Computed values

rocksalt SrTe by PBEsol -> bulk modulus K 36 GPa; vs observed: bulk modulus 40 GPa (powder, high-pressure X-ray diffraction)
YSc4InN6 (yttrium scandium indium nitride) (#12) by SevenNet-0 (machine-learned potential) -> bulk modulus K 189 GPa
LuMnNi4In2 intermetallic (#166) by PET-OMat-S (machine-learned potential) -> bulk modulus K 113 GPa
ordered InP0.5Sb0.5 (#160) by PET-OMat-S (machine-learned potential) -> bulk modulus K 44 GPa